Q: What does r²SCAN+rVV10 give for Na$_{2}$LaAcS$_{4}$ (sodium lanthanum actinium sulfide) [No. 166]?
A: The volume is 26.0 Å³ per atom.

Q: What does r2SCAN meta-GGA give for Fe2Co2Zn [R-3m]?
A: The volume is 11.7 Å³ per atom.

Q: What does GGA-PBE give for Co3Al3Si4 [Im-3m]?
A: The volume is 13.3 Å³ per atom.

Task: estimate the r2SCAN meta-GGA result for Sc$_{3}$Cu$_{4}$Ge$_{4}$ (scandium copper germanide) [No. 71].
Answer: volume 15.7 Å³ per atom

Experimentally, FeO2 (P1) has a volume of 14.21 Å³/atom (diffraction).
Task: estimate the r²SCAN+U result for FeO2 [Pca21].
Answer: volume 9.2 Å³ per atom

Q: What does r²SCAN+rVV10 give for Cr$_{2}$SeCl$_{8}$ [No. 12]?
A: The volume is 24.0 Å³ per atom.

Q: What does r²SCAN+rVV10 give for CuGa$_{2}$O$_{4}$ (copper gallium oxide) [No. 141]?
A: The volume is 10.1 Å³ per atom.

Task: estimate the r²SCAN+rVV10 result for BaBiO2Br [I41/amd].
Answer: volume 23.1 Å³ per atom

Task: estimate the r2SCAN meta-GGA result for KPt$_{2}$Ge$_{2}$ (potassium platinum germanide) [No. 139].
Answer: volume 22.5 Å³ per atom

Task: estimate the r2SCAN meta-GGA result for Na$_{2}$IrO$_{4}$ (sodium iridium oxide) [No. 13].
Answer: volume 14.6 Å³ per atom

Q: What does r2SCAN meta-GGA give for Tm2Ir2H3 [Im-3m]?
A: The volume is 12.5 Å³ per atom.

Task: estimate the r2SCAN meta-GGA result for the Y-Au-Ga compound Y$_{3}$Au$_{2}$Ga$_{9}$ [No. 71].
Answer: volume 18.8 Å³ per atom

Task: estimate the r²SCAN+rVV10 result for GaGeTe [R-3m].
Answer: volume 27.8 Å³ per atom

Task: estimate the r²SCANh result for Cu$_{2}$HfSe$_{3}$ (copper hafnium selenide) [No. 12].
Answer: volume 20.9 Å³ per atom

Task: estimate the r2SCAN meta-GGA result for Nb2Ru3GeSi [R3m] (no spin).
Answer: volume 15.6 Å³ per atom

In experiments on BaMgF4 (Cmc21), the volume is 14.43 Å³/atom (10 K, diffraction).
Task: estimate the r2SCAN meta-GGA result for BaMgF$_{4}$ (barium magnesium fluoride) [No. 63].
Answer: volume 14.2 Å³ per atom

Task: estimate the r2SCAN meta-GGA result for ScPtZn2 [Fm-3m].
Answer: volume 15.2 Å³ per atom

Q: What does r²SCAN+rVV10 give for NbVS$_{4}$ (niobium vanadium sulfide) [No. 6]?
A: The volume is 18.8 Å³ per atom.

Experiment gives NbPS (Immm) a volume of 16.08 Å³/atom (diffraction).
Task: estimate the HSE06 hybrid DFT result for NbPS [No. 71].
Answer: volume 16.0 Å³ per atom

Task: estimate the r²SCAN+U result for Ca$_{2}$Fe$_{2}$O$_{7}$ (calcium iron oxide) [No. 227].
Answer: volume 11.1 Å³ per atom

Experiment gives TaTe2 (C2/m) a volume of 26.32 Å³/atom (diffraction).
Task: estimate the r²SCAN+rVV10 result for 2H-TaTe$_{2}$ [No. 194].
Answer: volume 27.6 Å³ per atom

Task: estimate the r²SCAN+rVV10 result for KLi$_{3}$S$_{2}$ (potassium lithium sulfide) [No. 129].
Answer: volume 18.1 Å³ per atom

Task: estimate the r²SCAN+rVV10 result for CrCa$_{3}$SbO$_{3}$ [No. 176].
Answer: volume 18.0 Å³ per atom

Measurements on LiBeP (P4/nmm) find a volume of 13.15 Å³/atom (diffraction).
Q: What does GGA-PBE give for LiBeP (lithium beryllium phosphide) [No. 129]?
A: The volume is 13.0 Å³ per atom.

Experimentally, RbAu (Pm-3m) has a volume of 34.41 Å³/atom (293 K, diffraction).
Q: What does GGA-PBE give for the Rb-Au compound RbAu [No. 194]?
A: The volume is 56.0 Å³ per atom.

Q: What does r²SCAN+rVV10 give for Tl$_{2}$PbHgTe$_{4}$ (thallium lead mercury telluride) [No. 21]?
A: The volume is 35.0 Å³ per atom.

Task: estimate the r2SCAN meta-GGA result for Si$_{2}$CN$_{4}$ [No. 41].
Answer: volume 13.2 Å³ per atom

Q: What does r²SCAN+rVV10 give for KNaPdF$_{4}$ (potassium sodium palladium fluoride) [No. 47]?
A: The volume is 15.4 Å³ per atom.

Q: What does GGA-PBE give for LaSbAs [P4/nmm]?
A: The volume is 27.7 Å³ per atom.

Q: What does r2SCAN meta-GGA give for NaCuMn$_{3}$Se$_{4}$ (sodium copper manganese selenide) [No. 25]?
A: The volume is 24.3 Å³ per atom.

Task: estimate the r2SCAN meta-GGA result for La$_{3}$CoO (lanthanum cobalt oxide) [No. 164].
Answer: volume 26.2 Å³ per atom

Experimentally, Na2SO4 (Cmcm) has a volume of 12.57 Å³/atom (diffraction).
Q: What does GGA-PBE give for Na$_{2}$SO$_{4}$ [No. 227]?
A: The volume is 11.8 Å³ per atom.